At the SCAN level, cubic perovskite BaO3Ti ((001) plane strained biaxially by -1.2%) shows a calculated smallest direct gap of 2.258 eV. In the lab, unstrained BaO3Ti (Pm-3m) shows a band gap of 3.41 eV (thermal gap from high-temperature equilibrium conductivity (above 600 C), conductivity minimum vs PO2).
According to HSE06@PBE, ordered In0.5Ga0.5N (space group R3m, rhombohedral) (uniaxial strain ∥ [0001]: -1%) has a calculated smallest direct gap of 1.233 eV. In experiments on In0.5Ga0.5N (alloy, wurtzite, P63mc), the band gap is 1.75 eV (film, 295 K, optical absorption).
According to GW (G₀W₀@LDA), HfO2 (space group P4_2/nmc, tetragonal) ((001) plane strained biaxially by +1.5%) has a calculated smallest direct gap of 6.352 eV. When unstrained HfO2 (monoclinic, P21/c) is measured, the smallest direct gap is 5.61 eV (powder, 300 K, diffuse reflectance).
At the GW (G₀W₀@PBE) level, AlB2N3 (space group Cmc2_1, orthorhombic) (+3.6% shear, axes [010] and [001]) shows a calculated smallest direct gap of 5.961 eV.
According to GW (G₀W₀@PBE), tetragonal O3PbTi has a calculated smallest direct gap of 3.824 eV.
At the PBEsol level, ordered Hf0.25Zr0.25Ti0.5O2 (space group Pmm2, orthorhombic) (+3.6% strain along the [001] axis, no transverse cell relaxation) shows a calculated smallest direct gap of 2.233 eV.
At the GW (G₀W₀@PBE) level, ferroelectric LiO3Ta shows a calculated smallest direct gap of 5.301 eV. In experiments on LiO3Ta (R3c), the smallest direct gap is 4.9 eV (298 K).
According to HSE06, ordered CuIn0.5Ga0.5O2 (space group P-3m1, trigonal) (+2.4% strain along the [1-100] axis, no transverse cell relaxation) has a calculated smallest direct gap of 2.897 eV.
According to HSEsol, HfZrSe4 (space group I-4m2) (+3% uniaxial strain along [001], other dimensions held) (remark: doubtful: the step to a band edge, which was taken from another method's bands, may not hold here) has a calculated smallest direct gap of 0.818 eV.
According to GW (G₀W₀@PBE), cubic BaCl2 (space group Fm-3m) has a calculated smallest direct gap of 8.016 eV.
According to HSE06@PBE, ordered In0.5Ga0.5P0.5As0.5 (space group R3m, rhombohedral) (uniaxial strain ∥ [11-20]: -0.75%) has a calculated smallest direct gap of 0.762 eV.
At the HSE06 level, ordered WS0.75Se0.75Te0.5 (space group P3m1, trigonal) shows a calculated smallest direct gap of 1.248 eV.
At the r2SCAN level, Ba2PbWO6 (space group I4/m) (on the lattice of Ba2CaWO6) shows a calculated smallest direct gap of 1.631 eV.
According to PBE0@PBE, AlN (space group Fm-3m, cubic) has a calculated smallest direct gap of 7.820 eV. In the lab, AlN (F-43m) shows a smallest direct gap of 5.93 eV (film, spectroscopic ellipsometry).
According to HSE06@PBE, ordered Mg0.5Zn0.5In2O4 (space group F-43m, cubic) has a calculated smallest direct gap of 2.934 eV.
According to HSE06@PBE, ordered In0.4Al0.4Ga0.2N (space group C2, monoclinic) has a calculated smallest direct gap of 2.611 eV.